Simulation summary

HSE06 hybrid DFT predicts that Sr4GeS5 (space group I4) has a lowest optical phonon at the zone centre (negative if imaginary) of -45.33 cm⁻¹.
DFT (PBEsol) predicts that BeZnSi2As4 (space group No. 82) has a lowest optical phonon at the zone centre (negative if imaginary) of 91.44 cm⁻¹.
rVV10 gives NaTaOCl4 (space group No. 5) (remark: doubtful) a lowest optical phonon at the zone centre (negative if imaginary) of 15.93 cm⁻¹.
DFT (PBEsol) gives rutile SnO2 (-1% biaxial strain in the (110) plane) a lowest optical phonon at the zone centre (negative if imaginary) of 87.86 cm⁻¹, a mean lattice thermal conductivity at 300 K of 39.12 W/(m K), a lattice thermal conductivity across the c axis at 300 K of 32.68 W/(m K), a lattice thermal conductivity along the c axis at 300 K of 51.98 W/(m K) and a mean lattice thermal conductivity at 300 K with a single isotope of each element of 41.26 W/(m K). Measurements on unstrained SnO2 (P42/mnm) find a thermal conductivity of 30.3 W/(m K) (ceramic, 311 K, 98% SnO2, bulk density 6.62 g/cm3) and a thermal conductivity of 98 W/(m K) (along c, 300 K). Measurements on unstrained SnO2 (rutile, P42/mnm) find a thermal conductivity of 55 W/(m K) (in the basal plane).
r2SCAN meta-GGA gives CsAgI2 (space group No. 129) a lowest optical phonon at the zone centre (negative if imaginary) of 19.61 cm⁻¹.
r2SCAN meta-GGA predicts that C40 TaGe2 (space group No. 181) has a lowest optical phonon at the zone centre (negative if imaginary) of 78.38 cm⁻¹.
PET-OMat-S (machine-learned potential) predicts that K2CaCdSb2 (space group No. 115) has a lowest optical phonon at the zone centre (negative if imaginary) of 67.43 cm⁻¹, a mean lattice thermal conductivity at 300 K of 1.120 W/(m K), a lattice thermal conductivity across the c axis at 300 K of 1.345 W/(m K), a lattice thermal conductivity along the c axis at 300 K of 0.671 W/(m K) and a mean lattice thermal conductivity at 300 K with a single isotope of each element of 1.125 W/(m K).
DFT (PBEsol) predicts that CuV2O4 (space group No. 227) (remark: not the ground state) has a lowest optical phonon at the zone centre (negative if imaginary) of -97.62 cm⁻¹.
DFT (PBEsol) predicts that Mg3AgGa2Al3 (space group No. 189) has a lowest optical phonon at the zone centre (negative if imaginary) of 96.60 cm⁻¹, a resistivity from phonons at 300 K (in the basal plane) of 11.13 μΩ cm, a resistivity from phonons at 300 K (along c) of 8.598 μΩ cm, an electron-phonon coupling constant λ of 0.398 and an electrons' mean free path at 300 K of 12.30 nm.
DFT (PBEsol) gives In2Se (space group C2/m) a lowest optical phonon at the zone centre (negative if imaginary) of 18.75 cm⁻¹.
HSE06 hybrid DFT gives Rh2GaGe (space group No. 225) (on the lattice of Co2GaGe) a lowest optical phonon at the zone centre (negative if imaginary) of 189.2 cm⁻¹.
HSE06 hybrid DFT predicts that SnGeP2 (space group No. 122) has a lowest optical phonon at the zone centre (negative if imaginary) of 55.98 cm⁻¹.